Simulation summary

When MoVAs₃ (molybdenum vanadium arsenide) (space group C2/m, No. 12) is calculated with PBE, the lattice parameter along the a axis is 13.35 Å, the lattice parameter b is 3.212 Å, the c is 9.701 Å and the lattice parameter β (conventional cell) is 125.0 °. We ran PBEsol0 on cubic HgTe (space group F4̄3m, No. 216) and found that its computed minimum direct band gap is 0.499 eV. In the lab, HgTe (F-43m) shows a band gap of 0.0 eV (300 K). We ran PBEsol on Na₂PtI₆ (sodium platinum iodide) (space group Fm3̄m, No. 225) (remark: doubtful: the gap is so narrow that the bands may be crossed or inverted) and found that its computed band-gap energy is 0.04 eV. When Ca₂TiSnO₆ (calcium titanium tin oxide) (space group Pmm2, No. 25) is calculated with rigid-ion Morse (force field) (remark: doubtful), the lowest zone-centre optic mode frequency (negative when imaginary) is 72.44 cm^-1. We ran r2SCAN on the Au-Ag-Sn compound Au₂Ag₇Sn₃ (space group Amm2, No. 38) (+3.6% shear strain between [010] and [100]) (remark: doubtful) and found that its N(E) within ~0.4 eV of E_F is 0.273 states/eV per atom. We ran MACE-MPA-0 (machine-learned potential) on the Pt-Pd compound Pt₄Pd (space group C2/m, No. 12) (+1% biaxial strain in the (001) plane) and found that its cell volume per atom is 15.7 A^3/atom. When Sn₂Re₂SeTe₇ (space group P3m1, No. 156) is calculated with PBEsol, the N(E) within ~0.4 eV of E_F is 0.687 states/eV per atom. When monoclinic ZrO2 (space group P21/c) is calculated with LDA, the calculated density is 5.983 g/cc, the average nearest-neighbor distance is 2.076 Å, the lattice parameter along the a axis is 5.093 Å, the lattice parameter b is 5.190 Å, the c is 5.247 Å and the lattice parameter β (conventional cell) is 99.49 °. When it is measured, the density is 5.89 g/cm³ (baddeleyite) and a = 5.147, b = 5.204, c = 5.313 Å (X-ray powder diffraction, on the paper's own axes).